Formula, Space group, Case, Method, Remark, Bulk modulus [GPa], observed
Ge2Sc2Te5, P-3m1, -, PET-OMat-S (machine-learned potential), -, 35, -
GaSb, -, -, GGA-PBE, -, 45, "bulk modulus 56 GPa (polycrystal, 298 K)"
HfNbCN, P4/mmm, -, GGA-PBE, -, 285, -
HfMoN2, Pmm2, -, SevenNet-0 (machine-learned potential), -, 338, -
cubic Mg2Ge, -, -, DFT-LDA, -, 57, "bulk modulus 54.6 GPa (single crystal, from measured single-crystal elastic constants)"
Nb, Im-3m, -, PET-OMAD-S (machine-learned potential), -, 147, bulk modulus 170.2 GPa (bcc)
NbC, P-6m2, -, GGA-PBEsol, -, 287, NbC (Fm-3m): bulk modulus 296 GPa
rock-salt InN, Fm-3m, on the lattice of HfN, DFT-LDA, -, 304, "unstrained InN (rocksalt, Fm-3m): bulk modulus 170 GPa"
Li3La, P4/mmm, -, PET-OMAD-S (machine-learned potential), doubtful: the cell is unstable against strain in DFT, 51, -
AuCu3In4, P2/m, -, PET-OMAD-S (machine-learned potential), -, 80, -
Li2NbPO6, R3, -, SevenNet-l3i5 (machine-learned potential), -, 84, -
Ca3NAs, Pm-3m, -, GGA-PBEsol, -, 66, -
Ag, -, -, GGA-PBE, -, 93, bulk modulus 100.7 GPa (300 K)
rock-salt CsH, -, -, GGA-PBEsol, -, 10, bulk modulus 8 GPa (NaCl structure)
Mg3SeTe2, Imm2, -, GGA-PBEsol, -, 40, -
CaTi2ZrO6, Fm-3m, -, SevenNet-l3i5 (machine-learned potential), -, 180, -
TiGeO4, Cmmm, in the SnGeO4 lattice, GGA-PBE, -, 125, -
SnHgSeTe, R3m, -, DFT-LDA, -, 61, -
Hf2Ti2MoN5, R3m, -, SevenNet-0 (machine-learned potential), -, 245, -
Sc3AlN4, Pm-3m, -, GGA-PBEsol, -, 218, -
vacancy-ordered double perovskite Cs2WCl6, Fm-3m, -, PET-OMAD-S (machine-learned potential), -, 12, -
CuFePt3Ni3, P-4m2, -, PET-OMat-S (machine-learned potential), -, 188, -
B6Al2P7As, P3m1, -, PET-OMAD-S (machine-learned potential), -, 126, -
ZrSe2, P2_1/c, -, GGA-PBEsol, -, 50, -
Y6ScGaN8, P2/m, -, PET-OMAD-S (machine-learned potential), -, 167, -
Ga3AlSb4, P3m1, -, GGA-PBE, -, 45, -
B8N7P, Pm, -, PET-MAD-S 1.6 (machine-learned potential), -, 322, -
AgCuAl4, P4/mmm, -, SevenNet-l3i5 (machine-learned potential), -, 85, -
MnFeCo6, P4/mmm, -, MEAM (force field), -, 201, -
Y3TiO6, Cm, -, MACE-MPA-0 (machine-learned potential), -, 127, -
MgGeN2, P3m1, -, PET-OMat-S (machine-learned potential), -, 125, -
Li2Zn2NP, R3m, -, SevenNet-0 (machine-learned potential), -, 70, -